Computed values

According to GGA-PBE, Ga2CS (space group R3m) (+1% uniaxial strain along [0001]) has a volume per atom of 16.7 Å^3/atom.

According to GGA-PBEsol, SrCaNCl (space group R3m) (+2.4% biaxial strain in the (0001) plane) has a volume per atom of 21.2 Å^3/atom.

Experimentally, FeCo (Pm-3m) has a volume of 11.66 Å³/atom (diffraction). According to GGA-PBE, B2 FeCo (space group Pm-3m, No. 221) has a volume per atom of 11.6 Å^3/atom.

According to LAK, Na2CaNI (space group P4/mmm) has a volume per atom of 22.9 Å^3/atom.

According to RPBE, Cs2HfZrBr6 (space group P-3m1) has a volume per atom of 35.9 Å^3/atom.

At the revPBE level, MgPbSe2 (space group P3m1) shows a volume per atom of 33.9 Å^3/atom.

At the LDA level, BaCuP (space group P63/mmc) (+1% uniaxial strain along [0001]) shows a volume per atom of 22.2 Å^3/atom.

In the lab, TiO2 (P42/mnm) shows a volume of 10.41 Å³/atom (diffraction). At the PET-OMat-S (machine-learned potential) level, fluorite titanium(IV) oxide (space group Fm-3m, No. 225) shows a volume per atom of 9.4 Å^3/atom.

According to PBE+D3, Ga3AlP3As (space group Cm, No. 8) (+1% (001) biaxial strain) has a volume per atom of 21.5 Å^3/atom.

At the r²SCAN level, LaPt3B (space group Pm-3m, No. 221) (pressurized to 4 GPa) shows a volume per atom of 16.7 Å^3/atom.

As measured, GeS (Pnma) has a volume of 20.54 Å³/atom (diffraction). At the rev-vdW-DF2 level, GeS (space group P63/mmc) shows a volume per atom of 20.3 Å^3/atom.

According to GGA-PBE, PbGeTi2O6 (space group I4mm, No. 107) (-3% (001) biaxial strain) has a volume per atom of 13.8 Å^3/atom.